Computed values

At the PET-OMat-S (machine-learned potential) level, Fe3Se4 (C2/m) shows a cell volume per atom of 16 Å³/atom. Experiment gives it a volume of 17.70 Å³/atom (diffraction). At the SG4 level, Ga3Al3As2Sb4 (P3m1) shows a Voigt–Reuss–Hill shear modulus of 28.81 GPa, a VRH Young's modulus of 74.02 GPa, a c11 of 97.03 GPa, a c12 of 40.61 GPa, a c13 of 29.51 GPa and a c33 of 122.7 GPa. According to DFT (PBEsol), Lu5TiZn6 (Immm) has a polycrystalline longitudinal elastic wave velocity vl of 3.761 km/s, a polycrystalline shear wave velocity of 2.073 km/s and a θD^el of 256.9 K. At the DFT (PBEsol) level, Ba3SrNi2As2O12 (P-4m2) (remark: doubtful: two programs disagree under PBEsol) shows an optical reflectivity at a wavelength of 589 nm of 44.40 %. At the DFT (r2SCAN) level, n = 3 Ruddlesden–Popper Sr4Ti3O10 (external pressure of 9 GPa) shows a calculated energy band gap of 2.4 eV. Measurements on Sr4Ti3O10 (I4/mmm) find a band gap of 3.39 eV (film, 49.3 nm, in the basal plane, ellipsometry and reflectivity). According to DFT (PBEsol), InPbTeF (P4/nmm) has a density of electronic states g(E) within roughly 0.2 eV on either side of the Fermi level of 0.441 states/eV per atom. At the DFT (PBEsol) level, ZnSiPSb (Cc) shows a wavenumber of the lowest-lying optical phonon at the Brillouin zone centre (negative if imaginary) of 68.37 cm⁻¹. According to DFT (LDA), CdGa2 (I4/mmm) (remark: doubtful) has a density of electronic states g(E) within roughly 0.2 eV on either side of the Fermi level of 0.395 states/eV per atom and a mean carrier speed at the Fermi energy of 12.32 10⁵ m/s. At the MACE-MPA-0 (machine-learned potential) level, Li3AuS2 (R32) shows an E_f of -0.8 eV per atom. According to rev-vdW-DF2, HfPt2S6 (P-31m) has an E_f of -0.8 eV per atom. According to DFT (PBEsol), AuCu3-type ScPd3 has a cell volume per atom of 15 Å³/atom. Experimentally, ScPd3 (Pm-3m) has a volume of 15.63 Å³/atom (diffraction). At the hybrid DFT (HSE06) level, V3AlN (Cmcm) shows a calculated energy band gap of 0.0 eV. At the DFT (PBEsol) level, Li2PbI4 (Imma) shows a mass per unit volume of 5.013 g/cc, a mean nearest-neighbour (NN) spacing of 3.034 Å, a lattice constant a of 8.713 Å, a length of lattice vector b of 12.26 Å, a unit-cell parameter c of 9.043 Å and an average of the 6 shortest interatomic distances from the Li site of 3.071 Å. At the vdW-DF-C09 level, SbAs3Te6 (P21/m) shows a calculated minimum direct band gap of 0.517 eV. According to MACE-MPA-0 (machine-learned potential), Zr8Cr (I4/mmm) has a wavenumber of the lowest-lying optical phonon at the Brillouin zone centre (negative if imaginary) of -39.88 cm⁻¹. According to DFT (PBEsol), Cd2AlIn3S8 (R-3m) has a c13 of 47.49 GPa, a c33 of 126.7 GPa, a c44 of 21.87 GPa, a Poisson's ratio (Voigt–Reuss–Hill average) of 0.346, a polycrystalline longitudinal elastic wave velocity vl of 4.869 km/s and a polycrystalline shear wave velocity of 2.361 km/s. At the SCC-DFTB+LJ (tight binding) level, C30H18 (P21/c) (remark: doubtful) shows a mh* (harmonic average over directions) of 7.939 m_e. At the MACE-MPA-0 (machine-learned potential) level, Mn3CoSn4 (P4/mmm) (remark: doubtful: it relaxed to a cell whose proportions differ from the given one's by over 8%) shows a c11 of 63.39 GPa, a c12 of 43.59 GPa, a c13 of 49.86 GPa, a c33 of 87.83 GPa and a c44 of 0.52 GPa. At the DFT (r2SCAN) level, Nb2TaMo6 (C2/m) ([100] axis strained by -4.5%, remaining dimensions unchanged) shows a calculated energy band gap of 0.0 eV. At the PET-OMat-S (machine-learned potential) level, TaNbGe (P-62m) shows an E_f of -0.3 eV per atom. According to DFT (PBEsol), La4CoAg2 (C2/m) (at 4 GPa) has a calculated energy band gap of 0.0 eV. According to DFT (PBEsol), Hf3Co6B3Si2Ge (Fmm2) (-2.25% (001) biaxial strain, out-of-plane dimension fixed) has a calculated energy band gap of 0.0 eV. According to hybrid DFT (HSE06), V2Ni3 (Cmcm) (remark: doubtful) has an E_f of -0.2 eV per atom. At the DFT (r2SCAN) level, TiRuNi3Al3 (Amm2) ([100] axis strained by +1.6%, remaining dimensions unchanged) shows a mean nearest-neighbour (NN) spacing of 2.530 Å, a shortest center-to-vertex distance in the Ti coordination polyhedron of 2.529 Å and a longest Ti bond length in the first coordination shell of 2.983 Å. According to hybrid DFT (HSE06), Zr2Nb2B3 (C2/m) (same cell size and shape as Zr2Nb2C3) has a density of electronic states g(E) within roughly 0.2 eV on either side of the Fermi level of 0.361 states/eV per atom. According to PET-OMat-S (machine-learned potential), FePdNi6 (P-6m2) (remark: without LO-TO splitting) has a highest optical phonon frequency at Γ of 287 cm⁻¹. At the DFT (PBEsol) level, Y2Co5P2 (P4/mmm) (-1.5% isotropic strain within the (001) plane) shows a density of electronic states g(E) within roughly 0.2 eV on either side of the Fermi level of 0.632 states/eV per atom, a spin polarization P close to the Fermi level of -20.87 %, a largest single-site spin moment (m_max) of 0.350 μB, a strain energy Es of 5.028 meV/atom and an average in-plane stress (tensile positive) of -3.971 GPa. At the rVV10 level, CHBr3 (P63) (external pressure of 8 GPa) shows an electron effective mass of 0.69 m_e. At the DFT (PBEsol) level, Hg2STe (I-42d) shows a c44 of 22.54 GPa, a Poisson's ratio (Voigt–Reuss–Hill average) of 0.367, a polycrystalline longitudinal elastic wave velocity vl of 2.973 km/s, a polycrystalline shear wave velocity of 1.364 km/s and a θD^el of 147.7 K. According to HSEsol, corundum-type Mg4Ta2O9 (P-3c1) (+2% biaxial strain in the (11-20) plane) has a calculated minimum direct band gap of 5.840 eV. According to PET-OMat-S (machine-learned potential), Cu3AsSe4 (P-43m) (-3% [001] uniaxial strain) has a cell volume per atom of 22 Å³/atom. At the DFT (PBEsol) level, Cs4TaV3N8 (P-4m2) shows a cell volume per atom of 19 Å³/atom.